When Al5C3N (space group P63mc) is calculated with MVS, the calculated VBM–CBM gap is 1.27 eV. In the lab, Al5C3N (alloy, P63/mmc) shows a band gap of 2.2 eV.
We ran r2SCAN on ordered BaS0.5Se0.5 (space group R-3m, #166) (on the lattice of Pb2SSe) and found that its calculated VBM–CBM gap is 1.98 eV.
We ran r2SCAN0 on AlGa2Te3 (space group C2/m, #12) (+2.4% uniaxial strain along [010], other dimensions held) and found that its calculated VBM–CBM gap is 2.55 eV.
When hafnium trisulphide (HfS3) (space group P21/m, #11) (+2% uniaxial strain along [100]) is calculated with rMGGAC, the calculated VBM–CBM gap is 1.63 eV. Experiment gives unstrained HfS3 (ZrSe3 type, P21/m) an optical gap of 1.95 eV (diffuse reflectance spectroscopy).
We ran mBJ on hafnium(IV) sulfide (HfS2) (space group Pnma, #62) and found that its calculated VBM–CBM gap is 1.34 eV. Measurements on HfS2 (P-3m1) find a band gap of 1.9 eV.
We ran HSE06 on BAl3Sb4 (space group R3m) (at 1.5 GPa) (remark: doubtful) and found that its calculated VBM–CBM gap is 0.25 eV.
When Ga2Na2OSe3 (space group C2, #5) is calculated with HISS+SOC, the calculated VBM–CBM gap is 3.22 eV.
When ordered GaP0.4Sb0.6 (space group I-4m2, #119) (on the lattice of Al5P2Sb3) is calculated with HSEsol, the calculated VBM–CBM gap is 0.75 eV. Experiment gives GaP0.4Sb0.6 (alloy, zinc blende, F-43m) a band gap of 1.04 eV (film, 300 K, spectroscopic ellipsometry).
We ran HSE06 on ordered Mg0.5Zn0.5Se (space group R-3m, #166) and found that its calculated VBM–CBM gap is 1.20 eV.
We ran HSE06@PBE on ordered Cs0.5Li0.5Br (space group P4/mmm, #123) and found that its calculated VBM–CBM gap is 4.25 eV.
We ran HSE06 on GaBP2 (space group P3m1, #156) (-3% biaxial strain in the (0001) plane) and found that its calculated VBM–CBM gap is 0.53 eV.
We ran B1WC on magnesium carbodiimide (MgCN2) (space group R-3m, #166) and found that its calculated VBM–CBM gap is 5.00 eV.